DFT results

When CsCl-type SiCo is calculated with PBEsol, the density of states within about 0.2 eV of the Fermi level is 0.901 states/eV per atom, the spin polarisation near the Fermi level is -54.25 % and the largest spin moment on one atom is 0.473 μB.

We ran rev-vdW-DF2 on Zr3Se4Te2 [P-3m1] and found that its density of states within about 0.2 eV of the Fermi level is 0.214 states/eV per atom.

We ran LDA on Ta2Nb2Mo2C3 [C2/m] and found that its density of states within about 0.2 eV of the Fermi level is 0.372 states/eV per atom.

When the strontium zirconium ruthenium oxide Sr2ZrRuO6 [I4/m] (uniaxial strain ε = +2.4% along [001]) is calculated with PBEsol, the density of states within about 0.2 eV of the Fermi level is 0.267 states/eV per atom, the spin polarisation near the Fermi level is -95.30 %, the largest spin moment on one atom is 1.058 μB, the energy relative to the unstrained cell is 6.702 meV/atom and the uniaxial stress, positive in tension is 6.712 GPa.

We ran LAK on intermetallic Rb3Ag3Bi2 [P-6m2] (constrained to the K3Ag3Bi2 lattice) and found that its density of states within about 0.2 eV of the Fermi level is 0.085 states/eV per atom.

We ran PBEsol on intermetallic Ag3Cu3Sn2 [Pmm2] and found that its density of states within about 0.2 eV of the Fermi level is 0.287 states/eV per atom.

When SbBiCl4I4 [Pmmm] (constrained to the SbNbCl4I4 lattice) is calculated with PBEsol, the density of states within about 0.2 eV of the Fermi level is 0.529 states/eV per atom.

We ran PBE on κ-Fe3AlC and found that its density of states within about 0.2 eV of the Fermi level is 0.900 states/eV per atom, its spin polarisation near the Fermi level is -62.75 % and its largest spin moment on one atom is 1.114 μB.

We ran PBE on GeC3Si6 [Cm] (+2% biaxial strain in the (001) plane) and found that its density of states within about 0.2 eV of the Fermi level is 0.093 states/eV per atom.

When intermetallic Fe2CoPd [R-3m] is calculated with PBEsol (remark: doubtful), the density of states within about 0.2 eV of the Fermi level is 1.151 states/eV per atom and the spin polarisation near the Fermi level is -71.00 %.

We ran PBE on intermetallic NiCuAl3 [P-3m1] (constrained to the PtCuAl3 lattice) and found that its density of states within about 0.2 eV of the Fermi level is 0.205 states/eV per atom.

We ran PBEsol on ZrNiSi2 [Pmn21] (-1.5% biaxial strain in the (100) plane) and found that its density of states within about 0.2 eV of the Fermi level is 0.279 states/eV per atom, its energy relative to the unstrained cell is 5.146 meV/atom and its mean in-plane stress, positive in tension is -4.062 GPa.

When TiWCP [P-6m2] (uniaxial strain ε = +1% along [0001]) is calculated with LAK, the density of states within about 0.2 eV of the Fermi level is 0.385 states/eV per atom.

We ran LDA on intermetallic FePt2Ni4 [R-3m] ((0001) plane strained biaxially by -2.4%) and found that its density of states within about 0.2 eV of the Fermi level is 1.430 states/eV per atom, its spin polarisation near the Fermi level is -69.53 % and its largest spin moment on one atom is 2.750 μB.

We ran PBE on the zirconium titanium molybdenum silicide ZrTiMo2Si4 [Pmm2] (uniaxial strain ε = -2% along [001]) and found that its density of states within about 0.2 eV of the Fermi level is 0.531 states/eV per atom and its uniaxial stress, positive in tension is -2.594 GPa.

As measured, Sn (I41/amd) has a shear modulus of 19 GPa (single crystal) and a Young's modulus of 55 GPa (298 K). We ran r2SCAN on bct tin [I4/mmm] (remark: doubtful: it relaxed to a cell whose proportions differ from the given one's by over 8%) and found that its density of states within about 0.2 eV of the Fermi level is 0.504 states/eV per atom, its mean Fermi velocity is 15.96 10⁵ m/s, its shear modulus (Hill average) is 11.51 GPa, its Young's modulus (Hill average) is 32.07 GPa, its elastic constant C11 is 59.71 GPa and its elastic constant C12 is 37.65 GPa.

When intermetallic EuAgBi [P63/mmc] is calculated with LDA (remark: doubtful), the density of states within about 0.2 eV of the Fermi level is 0.482 states/eV per atom and the spin polarisation near the Fermi level is 80.02 %.

When intermetallic LuPd3 [Pm-3m] is calculated with PBE, the density of states within about 0.2 eV of the Fermi level is 0.565 states/eV per atom, the mean Fermi velocity is 4.153 10⁵ m/s, the shear modulus (Hill average) is 58.65 GPa, the Young's modulus (Hill average) is 153.7 GPa, the elastic constant C11 is 186.8 GPa and the elastic constant C12 is 109.0 GPa.

We ran PBE on rhombohedral vanadium sesquioxide (remark: doubtful) and found that its density of states within about 0.2 eV of the Fermi level is 0.267 states/eV per atom and its spin polarisation near the Fermi level is 31.30 %.

When the copper zinc tin oxide Cu2ZnSnO4 [P-3m1] ((0001) plane strained biaxially by -0.5%) is calculated with PBEsol, the density of states within about 0.2 eV of the Fermi level is 0.568 states/eV per atom, the energy relative to the unstrained cell is 0.456 meV/atom and the mean in-plane stress, positive in tension is -0.709 GPa.

We ran r2SCAN on the lithium barium magnesium silicide Li4BaMgSi2 [Pmm2] and found that its density of states within about 0.2 eV of the Fermi level is 0.123 states/eV per atom.

When GeSiCSn [Cm] (-1.5% biaxial strain in the (001) plane) is calculated with LDA, the density of states within about 0.2 eV of the Fermi level is 0.050 states/eV per atom, the energy relative to the unstrained cell is 4.852 meV/atom and the mean in-plane stress, positive in tension is -2.946 GPa.

Experiment gives Ir (Fm-3m) a product of resistivity and mean free path of 3.8 10⁻¹⁶ Ω m² (film, 295 K, by Fuchs' model, Fuchs-Sondheimer fit of resistivity against thickness). When fcc Ir [Fm-3m] (at 4.5 GPa) is calculated with PBE, the density of states within about 0.2 eV of the Fermi level is 0.953 states/eV per atom, the mean Fermi velocity is 7.636 10⁵ m/s, the Drude plasma energy (mean over directions) is 10.49 eV and the resistivity times mean free path, ρλ (mean over directions) is 3.720 10⁻¹⁶ Ω m².

We ran optB86b-vdW on intermetallic GaCu2Zn [P4/mmm] (constrained to the NiCu2Zn lattice) and found that its density of states within about 0.2 eV of the Fermi level is 0.242 states/eV per atom and its mean Fermi velocity is 11.57 10⁵ m/s.

We ran PBEsol on K2CuFeCl6 [P4/mmm] and found that its density of states within about 0.2 eV of the Fermi level is 0.497 states/eV per atom, its spin polarisation near the Fermi level is -52.27 % and its largest spin moment on one atom is 3.683 μB.

When TiWCN [Pmm2] is calculated with PBE, the density of states within about 0.2 eV of the Fermi level is 0.644 states/eV per atom and the mean Fermi velocity is 2.490 10⁵ m/s.

When InGaNBi [P3m1] (under +2.25% shear between [11-20] and [1-100]) is calculated with rev-vdW-DF2, the density of states within about 0.2 eV of the Fermi level is 0.201 states/eV per atom, the mean Fermi velocity is 9.488 10⁵ m/s, the energy relative to the unstrained cell is 0.933 meV/atom and the shear stress is 0.547 GPa.

We ran PBEsol on intermetallic Ni3In5Al [P3m1] and found that its density of states within about 0.2 eV of the Fermi level is 0.430 states/eV per atom.

We ran rVV10 on intermetallic NaZnGa8 [C2/m] (remark: doubtful) and found that its density of states within about 0.2 eV of the Fermi level is 0.294 states/eV per atom.

When a two-dimensional crystal of SnZrSe2Te2 is calculated with LDA (remark: doubtful), the density of states within about 0.2 eV of the Fermi level is 0.231 states/eV per atom.

We ran PBE+D3(BJ) on Nb2Se3Te [P3m1] (+2% biaxial strain in the (0001) plane) and found that its density of states within about 0.2 eV of the Fermi level is 0.949 states/eV per atom, its energy relative to the unstrained cell is 8.619 meV/atom and its mean in-plane stress, positive in tension is 3.174 GPa.

When copper(II) bromide (CuBr2) [C2/m] (under an applied pressure of 3 GPa) is calculated with rVV10, the density of states within about 0.2 eV of the Fermi level is 0.814 states/eV per atom, the mean Fermi velocity is 3.106 10⁵ m/s, the shear modulus (Hill average) is 13.77 GPa, the Young's modulus (Hill average) is 37.38 GPa and the Poisson's ratio (Hill average) is 0.358.